Crystal  Space group  Case  Functional  Remark  Result  measured
Al1 Sb1  Cmcm  -  HSE06  -  volume per atom 22.8 Å³/atom  Al1 Sb1 (F-43m): volume 28.86 Å³/atom (diffraction)
Pt5 Sc1 Zn4  P4/mmm  (1 0 1) face, 11.4 Å thick  r2SCAN  -  mean density of states in a window of roughly ±0.2 eV centred on E$_{F}$ 0.286 states/eV per atom  -
chalcopyrite CdSiAs$_{2}$  -  Y$_{Cd}$ defect, 1 in every 8 substituted  rev-vdW-DF2  doubtful  total spin magnetic moment of the cell 0.249 Bohr magnetons; highest spin moment of any atom 0.054 Bohr magnetons  -
Mo1 Se4 V1  P$\bar{3}$m1  -  rVV10  -  length of lattice vector a 3.366 Å; c 25.91 Å  -